First-principles data

| compound | symmetry | case | functional | remark | result | expt. |
|---|---|---|---|---|---|---|
| Sn4Pd2Pr | Cmcm | - | r²SCAN+rVV10 | - | G 44 GPa; E 114 GPa | - |
| Ca2LaRh | Pnma | - | DFT (r2SCAN) | - | ΔE$_{f}$ -0.41 eV/atom | - |
| Ga$_{2}$TeS$_{2}$ | I4$_{1}$md | - | DFT (r2SCAN) | - | maximum directional lattice thermal conductivity at 300 K from the Boltzmann transport equation with r2SCAN 4.36 W/mK | - |
| LiBa3Ti5Ta3O21 | Cmc21 | - | at 0 K, r²SCAN | - | largest component of the clamped Pockels tensor 2.56 pm/V; maximum clamped n³r/ε (ε along the applied field) 0.51 pm/V; clamped Pockels figure of merit n³r maximised over direction 29.0 pm/V | - |
| Mg$_{2}$ZnSeS$_{2}$ | Cmc2$_{1}$ | temperature: 300, mass of: Se, mass: 32.1 | Boltzmann equation in r²SCAN, with Se's mass set to 32.1 | - | Tr(κ$_{ph}$)/3 at T = 300 K from the phonon Boltzmann equation at the r2SCAN level, with one atomic species assigned a different mass 12.50 W/mK; maximum directional κ$_{L}$ at 300 K from the r2SCAN phonon Boltzmann transport equation with one element's mass modified 13.93 W/mK; smallest principal component of the lattice thermal conductivity tensor at 300 K from the Boltzmann transport equation with r²SCAN and a modified mass for one element 11.44 W/mK; κ$_{lat}$ anisotropy ratio (max/min) at 300 K from the r2SCAN phonon BTE with mass substitution on a single element 1.22; mean phonon thermal conductivity of the isotopically pure crystal at 300 K from the Boltzmann transport equation in r2SCAN, with the mass of one element altered 13.02 W/mK; mean relative phonon linewidth at 300 K (BTE, r2SCAN, one element's mass changed) 0.93 % | - |
| Gd2O2Se | P-3m1 | - | r²SCAN with the gap of HSE06, with independent particles | - | film extinction coefficient at 365 nm 0.00; n$_{film}$(365 nm) 2.53 | - |
| Rh3Sb | Pm-3m | - | DFT (r2SCAN) | - | total magnetic moment per atom 0.00 μB per atom | - |
| Sr3Al3TaSi2O14 | P321 | - | hybrid DFT (HSE06) | - | calculated minimum direct energy gap 6.47 eV; crystal density 4.54 g/cc; energy above the lowest-energy combination of other phases -9 meV atom⁻¹ | - |
| mercury(I) tungstate (Hg$_{2}$WO$_{4}$) | C2/c | - | hybrid DFT (HSE06) | - | atomic volume 16.8 Å³/atom | - |
| AgOF | P$\bar{1}$ | - | DFT (r2SCAN) | - | ΔE$_{f}$ -0.73 eV/atom | - |
| Al$_{4}$V$_{2}$O$_{9}$ | P$\bar{3}$c1 | - | derived from displacements and Berry phases for the dielectric response (r²SCAN+U) | - | lowest polar phonon frequency 83 cm-1 | - |
| Cr3Si-type Mo$_{3}$Sn | - | - | the Boltzmann equation for a metal (on r²SCAN's electron-phonon coupling, with PBEsol's spin-orbit correction) | - | electron mean free path λ at 300 K (r2SCAN, with any SOC correction) 5.6 nm; ρ$_{ph}$(300 K) 18.55 micro-ohm cm; electron Drude lifetime τ$_{D}$ at T = 300 K from r2SCAN, with spin–orbit correction if any 9.5 fs; resistivity anisotropy ρ$_{max}$/ρ$_{min}$ (r2SCAN, with any spin-orbit correction) 1.00; minimum over directions of the phonon-limited resistivity ρ at 300 K (r2SCAN, with SOC correction if any) 18.55 micro-ohm cm | - |
| CaHo$_{2}$ZrN$_{4}$ | Fmm2 | - | DFT (r2SCAN) | without LO-TO splitting | highest optical phonon frequency at Γ 537 cm-1 | - |
| AgMgGaTe$_{3}$ | Cm | - | DFT (r2SCAN) | - | ΔE$_{f}$ -0.55 eV/atom | - |
| MnTaO$_{4}$ | P2/c | - | DFT (r2SCAN) | - | G 84 GPa; E 221 GPa | - |
| Sc$_{3}$AsS$_{2}$ | P$\bar{3}$m1 | spin-orbit: if heavy | phonons alone in r²SCAN, at 300 K | - | ρ$_{ph}$(300 K) 28.57 micro-ohm cm; electron mean free path λ at 300 K (r2SCAN, with any SOC correction) 4.8 nm | - |
| BeAl$_{2}$S$_{4}$ | I$\bar{4}$2m | - | strained cells' stresses (r²SCAN) | - | longitudinal modulus used as AMSET input 114 GPa | - |
| RePO$_{5}$ | C2/c | - | DFT (r2SCAN) | - | maximum local moment m$_{max}$ 0.37 Bohr magnetons; saturation magnetisation μ_0M_s 0.00 T; energy gain of the FM state over the most stable alternative spin configuration -19 meV per magnetic atom | - |
| Ca4GeO6 | R-3c | - | DFT (r2SCAN) | - | crystal density 4.02 g/cc; energy above the lowest-energy combination of other phases 88 meV atom⁻¹; cohesive energy of the solid 5.53 eV/atom | - |
| PbTi$_{2}$O$_{6}$ | Pbcn | - | hybrid DFT (HSE06) | - | ΔE$_{f}$ -2.36 eV/atom | - |
| Ta$_{3}$Ni$_{7}$ | C2/m | - | r²SCAN+rVV10 | - | total magnetic moment per atom 0.00 μB per atom | - |
| CaPb2UO6 | P21/c | - | DFT (r2SCAN) | - | crystal density 8.32 g/cc; energy above the lowest-energy combination of other phases 61 meV atom⁻¹; cohesive energy of the solid 5.55 eV/atom | - |
| LiAlSi | F-43m | - | DD-RSH-CAM | - | calculated excess of the smallest direct bandgap over the fundamental bandgap at the DD-RSH-CAM level 1.79 eV | - |
| CuGa$_{2}$AsTe$_{2}$ | I$\bar{4}$m2 | - | hybrid DFT (HSE06) | - | calculated minimum direct energy gap 0.94 eV | - |
| Mn2Pd5Au5 | C2/m | - | phonons alone in PBEsol, with the spins held in order, at 300 K | - | electron MFP for e-ph scattering ℓ$_{e}$-ph(300 K) 47.7 nm; ρ$_{ph}$(300 K) 3.57 micro-ohm cm | - |
| Li$_{5}$Ti$_{2}$V$_{3}$O$_{10}$ | P$\bar{1}$ | - | r²SCAN+U | - | G 89 GPa; E 217 GPa | - |
| wulfenite (PbMoO4) | I41/a | - | Boltzmann equation in r²SCAN | - | coherence fraction κ$_{C}$/(κ$_{P}$ + κ$_{C}$) at 300 K from r2SCAN BTE calculations 24.42 %; anisotropy factor κ$_{lat}$(max)/κ$_{lat}$(min) at T = 300 K from the BTE with the r2SCAN meta-GGA 1.13; worst-direction phonon thermal conductivity k$_{ph}$ at 300 K (Boltzmann transport, r2SCAN) 1.24 W/mK; average phonon broadening relative to mode frequency at 300 K from the BTE with the r2SCAN functional 4.61 %; avg. lattice thermal conductivity (LTC) at 300 K with the r2SCAN meta-GGA 1.35 W/mK | thermal conductivity 1.5 W/(m K) (295 K, quoted from Pinnow et al.) |
| TlSeS | C2 | - | r²SCAN+rVV10 | - | K$_{0}$ 25 GPa | - |
| Ag$_{2}$ZnSiO$_{4}$ | Pc | temperature: 300 | Boltzmann equation in the hybrid HSE06 | - | average lattice thermal conductivity at 300 K from the Boltzmann transport equation (HSE06) 1.01 W/mK; κ$_{L}$ along the lowest-κ direction at 300 K (HSE06, BTE) 0.93 W/mK; ratio of largest to smallest principal lattice thermal conductivity at 300 K from the phonon Boltzmann equation at the HSE06 level 1.17; mean relative phonon linewidth at 300 K (BTE, HSE06) 6.98 %; ratio of coherences' conductivity κ$_{C}$ to total lattice thermal conductivity at 300 K (Boltzmann equation, HSE06) 28.04 % | - |
| BaPbCl$_{2}$F$_{2}$ | P4/nmm | - | hybrid DFT (HSE06) | - | calculated minimum direct energy gap 5.49 eV | - |
| Hg3SbI2Cl | Pm | - | r²SCAN+rVV10 | - | hole effective mass in the lightest direction 0.07 m_e; m$_{h}$* along the heaviest direction 2.36 m_e; hole density-of-states effective mass 0.58 m_e; separation ΔE between the top valence band and the next lower band at the hole band edge 0.47 eV; minimum energy spacing between the highest and second-highest valence bands near the band edge 0.34 eV; absolute VBM offset between spin channels 0.00 eV | - |
| ordered Cd$_{0.2}$Zn$_{0.8}$O | I$\bar{4}$m2 | - | hybrid DFT (HSE06) | - | calculated minimum direct energy gap 1.89 eV | - |